Simulation summary

compound & space group & case & method & result & measured \\
\hline
La₃Li₂Sn₂ & Immm, #71 & (001) plane strained biaxially by +2.4% & r2SCAN meta-GGA & lattice constant a 4.753 Å; unit-cell parameter b 4.860 Å; unit cell dimension c 18.53 Å; mass density 5.184 g/cm³; avg. NN distance rNN 2.924 Å; shortest Sn nearest-neighbour distance 2.762 Å & - \\
hexagonal Y₂O₃ & P3̄m1, #164 & - & PET-OMat-S (machine-learned potential) & V/N 14 Å³/atom & Y2O3 (Ia-3): volume 14.89 Å³/atom (diffraction) \\